* cesium hexaiodostannate(IV) (No. 225): r2SCAN+D4 ΔEf -1.07 eV/atom
* Cs₂AgF₄ (No. 64): HSE06+D3 ΔEf -2.21 eV/atom
* cubic barium yttrium tantalate: r2SCAN+rVV10, corrected for spin-orbit coupling ΔEf -3.54 eV/atom
* monoclinic chromium monosulfide: rVV10 ΔEf -0.49 eV/atom [experimental value: formation enthalpy = -0.8063 eV/atom (monoclinic, 298 K)]
* pyrite-type silicon diphosphide (No. 205): PBEsol ΔEf -0.21 eV/atom
* columbite magnesium niobate: PBE+D3 ΔEf -2.76 eV/atom [experimental value: formation enthalpy = -2576 kJ/mol (powder, DSC heat of reaction of MgO with Nb2O5)]
* alpha-MnAs (P63/mmc): LAK ΔEf -0.34 eV/atom [experimental value: formation enthalpy = -57.3 kJ/mol (kaneite, single crystal, 298.15 K)]
* cerussite (lead carbonate): r2SCAN+rVV10 ΔEf -1.53 eV/atom [experimental value: formation enthalpy = -167.2 kcal/mol, or -1.45 eV/atom (cerussite)]
* Ba₃ThSe₇ (No. 44): revPBE ΔEf -1.61 eV/atom
* zircon-type yttrium chromate(V): HSE06 ΔEf -2.59 eV/atom
* iridium trisilicide (No. 186): LDA ΔEf 0.03 eV/atom
* BaSn₅ (No. 191): PBE ΔEf -0.31 eV/atom
* Ti2GaN (P63/mmc): r2SCAN+D3 ΔEf -1.37 eV/atom
* rubidium carbonate (No. 14): HSE06+D3 ΔEf -1.90 eV/atom [experimental value: formation enthalpy = -269.6 kcal/mol (298 K)]
* vacancy-ordered double perovskite cesium tin(IV) bromide (No. 225): r2SCANh ΔEf -1.47 eV/atom
* B2 ScRu (Pm-3m): LDA ΔEf -0.54 eV/atom [experimental value: formation enthalpy = -89 kJ/mol (powder, direct synthesis calorimetry)]